Calculated properties

| crystal | space group | system | functional | remark | result | measured |
|---|---|---|---|---|---|---|
| TaSi$_2$CGe$_2$ | P3m1 | under biaxial strain of -4.5% in the (0001) plane | DFT-PBE | - | strain normal to the (0001) plane 2.890 % | - |
| Ga$_6$AsSb$_5$ | Cm | +2.25% [001]/[010] shear strain | DFT-r2SCAN | doubtful: the gap is so narrow that the bands may be crossed or inverted | computed smallest direct gap 0.082 eV | - |
| SbInSe2Te | - | sheet | HSE06@PBE | - | computed smallest direct gap 0.678 eV | - |
| ordered In$_{0.5}$Al$_{0.5}$N | P3m1 | - | DFT (LDA) | - | mean electron effective mass 0.14 electron masses | - |
| NiSi | Fm-3m | - | DFT-PBEsol | - | volume 12.8 Å³ per atom | NiSi (Pnma): volume = 12.09 Å³/atom (diffraction) |
| W$_2$MoReS$_8$ | Pmm2 | ε_[100] = +1.5%, uniaxial | DFT (LDA) | - | density of states within about 0.4 eV of the Fermi level 0.242 states/eV per atom | - |
| Hf$_2$TiN$_3$ | I4/mmm | - | DFT-PBEsol | - | density 11.43 g/cm³; mean distance to the nearest neighbour 2.168 Å; lattice constant a 3.127 Å; lattice constant c 13.28 Å; mean distance from the Ti site to its 6 nearest neighbours 2.211 Å | - |
| TiS$_2$ | P6$_3$mc | - | PBE+D3(BJ) | - | volume 18.5 Å³ per atom | TiS2 (C2/m): volume = 39.12 Å³/atom (diffraction) |
| CoPbH$_3$ | Cmcm | - | DFT (LDA) | doubtful | net magnetic moment 0.00 μB per atom | - |
| Ba2Fe4S3Se3 | Amm2 | +3% shear strain between [010] and [001] | SevenNet-l3i5 (machine-learned potential) | - | energy relative to the unstrained cell 0.473 meV/atom; shear stress 0.249 GPa | - |
| ordered In$_{0.5}$Al$_{0.5}$P | P$\bar{4}$m2 | +1.6% biaxial strain parallel to (001), zero out-of-plane strain | PET-MAD-S 1.6 (machine-learned potential) | - | lowest optical phonon at the zone centre (negative if imaginary) 107.8 cm⁻¹ | - |
| ScLuO$_3$ | R$\bar{3}$c | - | DFT-r2SCAN | without LO-TO splitting | highest zone-center phonon frequency 628 cm⁻¹ | - |
| BaMg$_2$P$_2$ | P$\bar{3}$m1 | under biaxial strain of +2.4% in the (10$\bar{1}$0) plane | AM05 | - | computed smallest direct gap 1.623 eV | - |
| VPbS2 | P63/mmc | -2% biaxial strain in the (11-20) plane | rev-vdW-DF2 | - | energy relative to the unstrained cell 9.887 meV/atom; mean in-plane stress, positive in tension -3.986 GPa | - |
| Hg$_2$Ta$_2$O$_7$ | Fd$\bar{3}$m | - | MACE-MPA-0 (machine-learned potential) | - | shear modulus (Hill average) 67.32 GPa; Young's modulus (Hill average) 175.8 GPa; elastic constant C11 230.0 GPa; elastic constant C12 111.5 GPa; elastic constant C44 73.30 GPa; Poisson's ratio (Hill average) 0.306 | - |
| FeNiB | Ima2 | +3.6% biaxial strain parallel to (001), zero out-of-plane strain | DFT-PBEsol | doubtful | energy relative to the unstrained cell 36.00 meV/atom | - |
| Hf$_2$TiTaSi$_4$ | Pmm2 | - | MACE-MPA-0 (machine-learned potential) | - | volume 16.5 Å³ per atom | - |
| Hf$_6$CN$_5$ | C2/m | - | DFT-PBE | - | density of states within about 0.4 eV of the Fermi level 0.267 states/eV per atom | - |
| CaC2-II | C2/c | - | DFT-PBEsol | without LO-TO splitting | highest zone-center phonon frequency 1892 cm⁻¹ | highest zone-centre phonon = 1874 cm⁻¹ (powder, Raman) |
| CuFeI$_4$ | Cm | under biaxial strain of -3% in the (001) plane | rev-vdW-DF2 | - | volume 28.9 Å³ per atom | - |
| Ru$_2$CoIrSi$_8$ | R3m | - | SevenNet-l3i5 (machine-learned potential) | - | volume 14.5 Å³ per atom | - |
| Hf$_3$Zr$_3$AlSn | R$\bar{3}$ | - | DFT-PBEsol | - | formation energy -0.28 eV per atom | - |
| NbMo | Cmmm | - | DFT-PBE | - | volume 16.8 Å³ per atom | - |
| YAlN2 | P4/mmm | - | DFT-PBEsol | - | formation energy -1.17 eV per atom | - |